{"compound": "BFN", "space_group": "P4/mmm", "method": "PBE", "remark": "not the ground state", "volume [Å3/atom]": 13.7}
{"compound": "Rb2LiFe3F12", "space_group": "C2/m", "method": "PBE+U", "volume [Å3/atom]": 15.8}
{"compound": "spinel tricobalt tetrasulfide", "method": "r²SCAN", "volume [Å3/atom]": 14.1, "experimental value": "volume = 14.84 Å³/atom (diffraction)"}
{"compound": "Ta3VO10", "space_group": "Amm2", "method": "PBE", "volume [Å3/atom]": 16.8}
{"compound": "Co2PtNi", "space_group": "Cmmm", "system": "-1.5% uniaxial strain along [001]", "method": "EAM (force field)", "volume [Å3/atom]": 11.7}
{"compound": "TiSn2S6", "space_group": "P-3m1", "method": "PBE+D3(BJ)", "volume [Å3/atom]": 21.1}
{"compound": "LaCrO3", "space_group": "R-3c", "system": "-0.75% uniaxial strain along [0001]", "method": "MACE-MPA-0 (machine-learned potential)", "volume [Å3/atom]": 12.2, "experimental value": "unstrained LaCrO3 (R-3c): volume = 11.79 Å³/atom (diffraction)"}
{"compound": "PbSnTe2", "space_group": "R-3m", "method": "PBEsol+SOC", "volume [Å3/atom]": 32.2}
{"compound": "LuRe2FeO8", "space_group": "P2/c", "method": "PBE+U", "volume [Å3/atom]": 12.1}
{"compound": "ordered In0.5Al0.5N", "space_group": "P3m1", "method": "PBEsol", "volume [Å3/atom]": 12.9}
{"compound": "Hf2TiVN4", "space_group": "P4mm", "method": "PET-OMat-S (machine-learned potential)", "volume [Å3/atom]": 10.7}
{"compound": "Ba2PbTiO6", "space_group": "Pmm2", "system": "-1.2% [100] uniaxial strain", "method": "PBEsol", "volume [Å3/atom]": 14.2}